{"compound": "K2NiF4-type Sr2CrO4", "system": "(001) facet, d_slab = 19.1 Å", "method": "r2SCAN", "calculated band gap [eV]": 0.0, "experiment": "Sr2CrO4 (I4/mmm): band gap = 0.3 eV (film, in-plane optical conductivity)"}
{"compound": "ordered PbTe0.5S0.5", "space_group": "P4/mmm", "method": "PBE", "volume [Å³/atom]": 31}